{"compound": "rhombohedral CrF₆MnNa", "space_group": "R3", "measured": "CrF6MnNa (P321): density 3.52 g/cm³ (single crystal)", "method": "DFT (PBE)", "ρ_calc [g/cm³]": 3.27, "atomisation energy per atom [eV atom⁻¹]": 4.37}
{"compound": "FeCoRuSi", "space_group": "F-43m", "method": "r2SCAN meta-GGA", "ρ_calc [g/cm³]": 8.50, "ΔE vs. competing phases [meV atom⁻¹]": 24, "atomisation energy per atom [eV atom⁻¹]": 5.50, "density of states at the Fermi level [per eV per atom]": 0.22}
{"compound": "CoOs3Ir6", "space_group": "P4/nmm", "method": "r2SCAN meta-GGA", "ρ_calc [g/cm³]": 21.31, "atomisation energy per atom [eV atom⁻¹]": 7.15, "density of states at the Fermi level [per eV per atom]": 0.79}
{"compound": "monoclinic Ge₃O₁₀Ti₂", "space_group": "Cm", "method": "r2SCAN meta-GGA", "E_form [eV atom⁻¹]": -2.40}
{"compound": "monoclinic GeLiNaO₃", "space_group": "C2", "method": "r2SCAN meta-GGA", "E_form [eV atom⁻¹]": -2.00}
{"compound": "monoclinic Ba₃Ni₄Sb₆", "space_group": "C2/m", "method": "r2SCAN+rVV10", "ρ_calc [g/cm³]": 6.77, "ΔE vs. competing phases [meV atom⁻¹]": 42, "atomisation energy per atom [eV atom⁻¹]": 3.97, "density of states at the Fermi level [per eV per atom]": 0.48}
{"compound": "wolframite-type gallium niobate", "method": "r2SCAN meta-GGA", "ρ_calc [g/cm³]": 5.91, "ΔE vs. competing phases [meV atom⁻¹]": -11, "atomisation energy per atom [eV atom⁻¹]": 6.00}
{"compound": "hexagonal AuBaCd", "space_group": "P6₃/mmc", "method": "r2SCAN meta-GGA", "shear modulus G [GPa]": 9, "Young's modulus [GPa]": 26}
{"compound": "Rb2Ti2O5", "space_group": "C2/m", "method": "r2SCAN+rVV10", "total magnetic moment per atom [Bohr magnetons per atom]": 0.00}
{"compound": "monoclinic I₁₄Mn₂W₂Zr", "space_group": "C2", "method": "r2SCAN+U+rVV10", "E_form [eV atom⁻¹]": -0.61}
{"compound": "orthorhombic Ca₃Cr₂O₅", "space_group": "Immm", "method": "r2SCAN meta-GGA", "largest site-resolved magnetic moment [μ_B]": 2.61, "magnetization [T]": 0.00, "energetic preference for ferromagnetism over the lowest-lying alternative ordering [meV per magnetic atom]": -395}
{"compound": "orthorhombic PON (phosphorus oxynitride)", "space_group": "I2₁2₁2₁", "method": "r2SCAN+rVV10", "average volume per atom [Å^3/atom]": 12.1}
{"compound": "CaY2HfO6", "space_group": "R3", "method": "r2SCAN meta-GGA", "total magnetic moment per atom [Bohr magnetons per atom]": 0.00}
{"compound": "hexagonal F₆PbTh", "space_group": "P6̄", "method": "r2SCAN+rVV10", "ρ_calc [g/cm³]": 6.96, "ΔE vs. competing phases [meV atom⁻¹]": 12, "atomisation energy per atom [eV atom⁻¹]": 5.60}
{"compound": "monoclinic CdGeO₃ (cadmium metagermanate)", "space_group": "C2/c", "measured": "density 5.7 g/cm³ (diopside type, direct density measurement)", "method": "r2SCAN meta-GGA", "ρ_calc [g/cm³]": 5.94, "ΔE vs. competing phases [meV atom⁻¹]": 3, "atomisation energy per atom [eV atom⁻¹]": 4.33}
{"compound": "orthorhombic H₃Na₂Pd", "space_group": "Pmmm", "method": "r2SCANh", "E_form [eV atom⁻¹]": -0.32}
{"compound": "cubic BeCs₂Sn₄", "space_group": "F4̄3m", "method": "HSE06 hybrid DFT", "computed band-gap energy [eV]": 1.08}
{"compound": "tetragonal BeLiP", "space_group": "P4/nmm", "method": "HSE06 hybrid DFT", "total magnetic moment per atom [Bohr magnetons per atom]": 0.00}
{"compound": "tetragonal Ca₃Cl₇Cs₃H₂", "space_group": "P4/mmm", "method": "r2SCAN+rVV10", "total magnetic moment per atom [Bohr magnetons per atom]": 0.00}
{"compound": "tetragonal BCTh", "space_group": "I4₁/amd", "measured": "BCTh (P4122): density 9.47 g/cm³ (from unit cell)", "method": "r2SCAN meta-GGA", "ρ_calc [g/cm³]": 9.57, "ΔE vs. competing phases [meV atom⁻¹]": 51, "atomisation energy per atom [eV atom⁻¹]": 7.11, "density of states at the Fermi level [per eV per atom]": 0.45}
{"compound": "hexagonal CeCuGe", "space_group": "P6₃/mmc", "measured": "ordered moment 1.11 μB (for Ce, 1.5 K, neutron powder diffraction), saturation moment per atom 0.4 μB (powder, 4.2 K, magnetization to 35 T extrapolated to zero field)", "method": "DFT (PBE)", "largest site-resolved magnetic moment [μ_B]": 0.76, "magnetization [T]": 0.18, "magnitude of the spin polarization at the Fermi level [%]": 92, "energetic preference for ferromagnetism over the lowest-lying alternative ordering [meV per magnetic atom]": 18}
{"compound": "tetragonal BeF₄O₄P₂", "space_group": "I4₁22", "method": "r2SCAN+rVV10", "remark": "without LO-TO splitting", "ω_max(Γ) [cm-1]": 1374}
{"compound": "Co5O8", "space_group": "Cmc21", "method": "r2SCAN+U", "E_form [eV atom⁻¹]": -1.08}
{"compound": "orthorhombic Au₃Eu", "space_group": "Cmcm", "method": "r2SCAN meta-GGA", "total magnetic moment per atom [Bohr magnetons per atom]": 0.00}
{"compound": "orthorhombic B₄TaV", "space_group": "Immm", "method": "DFT (PBE)", "ρ_calc [g/cm³]": 8.84, "atomisation energy per atom [eV atom⁻¹]": 7.11, "density of states at the Fermi level [per eV per atom]": 0.42}
{"compound": "cubic FeRu₂Ta", "space_group": "Fm3̄m", "method": "r2SCAN meta-GGA", "largest site-resolved magnetic moment [μ_B]": 3.48, "magnetization [T]": 0.95, "magnitude of the spin polarization at the Fermi level [%]": 18, "energetic preference for ferromagnetism over the lowest-lying alternative ordering [meV per magnetic atom]": 56}
{"compound": "orthorhombic CdHgTe₂", "space_group": "P2₁2₁2₁", "method": "r2SCAN+rVV10", "bulk modulus B [GPa]": 22}
{"compound": "Na2PtP", "space_group": "P63/mmc", "method": "r2SCAN meta-GGA", "bulk modulus B [GPa]": 45}
{"compound": "α-NbPd₃", "method": "DFT (PBE)", "ρ_calc [g/cm³]": 10.97, "ΔE vs. competing phases [meV atom⁻¹]": -111, "atomisation energy per atom [eV atom⁻¹]": 4.97, "density of states at the Fermi level [per eV per atom]": 0.50}
{"compound": "cubic GaPd₂Zr", "space_group": "Fm3̄m", "method": "r2SCAN meta-GGA", "ρ_calc [g/cm³]": 9.39, "density of states at the Fermi level [per eV per atom]": 0.65}
{"compound": "monoclinic Li₂FeS₂ (lithium iron sulfide)", "space_group": "P2/m", "method": "DFT (PBE)", "average volume per atom [Å^3/atom]": 16.1}
{"compound": "tetragonal GaNaTe₂", "space_group": "I4/mcm", "method": "r2SCAN meta-GGA", "total magnetic moment per atom [Bohr magnetons per atom]": 0.00}